r2SCAN+U gives Ca4MnTiO8 (space group Cmmm) an enthalpy of formation of -3.1 eV per atom. When TlCu2Te2 (I4/mmm) is measured, the formation enthalpy is -92.1 kJ/mol (at 298 K, by electromotive force measurements). r2SCAN+rVV10 gives TlCu2Te2 (space group I4/mmm, #139) an enthalpy of formation of -0.2 eV per atom. r²SCAN predicts that Zr4RhGa (space group P4/mcc, #124) has an enthalpy of formation of -0.5 eV per atom. r2SCAN+rVV10 gives La2PbHO (space group I-4m2, #119) an enthalpy of formation of -1.8 eV per atom. HSEsol gives TlPbBr3 (space group Cmcm) an enthalpy of formation of -0.9 eV per atom. r²SCAN predicts that PaCF (space group C2/m, #12) has an enthalpy of formation of -2.0 eV per atom. r2SCANh predicts that Sc2SnTe4 (space group C2/m, #12) has an enthalpy of formation of -1.1 eV per atom. r²SCAN gives TaNb2Mo2 (space group I4/mmm) an enthalpy of formation of -0.1 eV per atom. HSE gives YInS3 (space group P21/m, #11) an enthalpy of formation of -1.5 eV per atom. GGA-PBEsol gives ordered Hf0.2Zr0.8N (space group R-3m, #166) an enthalpy of formation of -1.9 eV per atom. r²SCAN predicts that YFeCo (space group Imma, #74) has an enthalpy of formation of -0.1 eV per atom. r²SCAN predicts that Mn2FeGe (space group F-43m, #216) has an enthalpy of formation of -0.1 eV per atom. r²SCAN gives CaSc4Rh5 (space group P4/mmm, #123) an enthalpy of formation of -0.9 eV per atom. r²SCAN gives Hf4Fe4Ge7 (space group I4/mmm, #139) an enthalpy of formation of -0.4 eV per atom. r²SCAN gives K2Sn(BO3)2 (space group R-3m) an enthalpy of formation of -2.3 eV per atom. r²SCAN predicts that TiV2O4 (space group C2/m, #12) has an enthalpy of formation of -2.7 eV per atom. r²SCAN gives Ce2Co2Ge2C (space group C2/m) an enthalpy of formation of -0.6 eV per atom. r²SCAN predicts that BaLaNb2O6 (space group Cmmm) has an enthalpy of formation of -3.1 eV per atom. r²SCAN gives CaPt6P2 (space group Pa-3, #205) an enthalpy of formation of -0.7 eV per atom. r2SCAN+U predicts that MnV4O12 (space group C2, #5) has an enthalpy of formation of -2.1 eV per atom. r²SCAN predicts that BaMg4Sn2 (space group P42/mnm, #136) has an enthalpy of formation of -0.4 eV per atom. r2SCAN+rVV10 predicts that CoAsS (space group Pca21, #29) has an enthalpy of formation of -0.5 eV per atom. r2SCAN+U predicts that CuCd(AsO4)(OH) (space group Pnma, #62) has an enthalpy of formation of -1.3 eV per atom. r²SCAN predicts that CaPbTe2 (space group I41/amd) has an enthalpy of formation of -1.2 eV per atom.